Calculated properties

Experiment gives unstrained ZrRu (Pm-3m) a volume of 17.16 Å³/atom (diffraction). According to PET-OMAD-S (machine-learned potential), B2 ZrRu ((001) in-plane biaxial strain of +1.2%) has an average volume per atom of 17 Å^3/atom.
According to MACE-MPA-0 (machine-learned potential), VAlO3 [R32] (+1.5% biaxial strain in the (0001) plane) has an average volume per atom of 10 Å^3/atom.
Measurements on KYF4 (P32) find a volume of 16.39 Å³/atom (293 K, diffraction). At the GGA-PBE level, potassium yttrium tetrafluoride [R-3m, #166] shows an average volume per atom of 17 Å^3/atom.
At the GGA-PBEsol level, W2Ru3 [I4/mmm] shows an average volume per atom of 14 Å^3/atom.